Simulation summary

PBEsol gives monoclinic AgSn2Sb3 (Cm, no. 8) a DOS near E_F (about ±0.4 eV) of 0.281 states/eV per atom.
PBEsol gives tetragonal HfTiV2Pd12 (I4/mmm, no. 139) a DOS near E_F (about ±0.4 eV) of 0.689 states/eV per atom and a maximum local spin moment of 1.380 μ_B.
PBEsol predicts that orthorhombic Au12In3Sb (Fmm2, no. 42) has a DOS near E_F (about ±0.4 eV) of 0.304 states/eV per atom.
LDA (VWN) predicts that W2RuPt9 (P4/mmm) has a DOS near E_F (about ±0.4 eV) of 1.169 states/eV per atom.
TPSS predicts that tetragonal MgZr2ScRu2 (I4mm, no. 107) has a DOS near E_F (about ±0.4 eV) of 0.650 states/eV per atom.
SG4 predicts that monoclinic HfScCu2Si2 (P21/m, no. 11) (+2.4% equibiaxial strain in (100)) has a DOS near E_F (about ±0.4 eV) of 0.451 states/eV per atom.
r2SCAN predicts that orthorhombic Y3Cu4Ge4 (Immm, no. 71) has a DOS near E_F (about ±0.4 eV) of 0.218 states/eV per atom, a G_VRH of 73.52 GPa, an isotropic Young's modulus in the Voigt–Reuss–Hill (VRH) scheme of 179.3 GPa, a Poisson's ratio (Voigt–Reuss–Hill average) of 0.219, an aggregate compressional wave velocity V_P of 5.404 km/s and a shear sound speed (polycrystalline) of 3.240 km/s.
MS-PBEl gives MgCdY6Si4 (P4/mmm) a DOS near E_F (about ±0.4 eV) of 0.750 states/eV per atom.
r2SCAN predicts that Co6CdHg2Si3 (Cmmm) (remark: doubtful: a missing or small moment may come from starting with too little spin, or none) has a DOS near E_F (about ±0.4 eV) of 0.601 states/eV per atom.
HSE06 gives HfTaNb2Ni4Si8 (I4mm) (no spin) a DOS near E_F (about ±0.4 eV) of 0.458 states/eV per atom.
EV93 gives Nb5WC3N3 (P3m1) a DOS near E_F (about ±0.4 eV) of 0.383 states/eV per atom.
BEEF-vdW predicts that monoclinic ScIn2SiS2 (C2/c, no. 15) (under 1 GPa pressure) has a DOS near E_F (about ±0.4 eV) of 0.228 states/eV per atom.
BEEF-vdW predicts that monoclinic SnPbGe2 (Cc, no. 9) has a DOS near E_F (about ±0.4 eV) of 0.136 states/eV per atom.
mBEEF predicts that TiRu6Si5 (Cmmm) has a DOS near E_F (about ±0.4 eV) of 0.138 states/eV per atom.
LDA predicts that NpPd3 (Pm-3m) has a DOS near E_F (about ±0.4 eV) of 2.095 states/eV per atom and a maximum local spin moment of 3.167 μ_B. Measurements on NpPd3 (Pm-3m) find an ordered moment of 2 μB (for Np, neutron diffraction).
LDA predicts that trigonal Nb6C5N (P-31m, no. 162) (-1.5% equibiaxial strain in (0001)) has a DOS near E_F (about ±0.4 eV) of 0.449 states/eV per atom.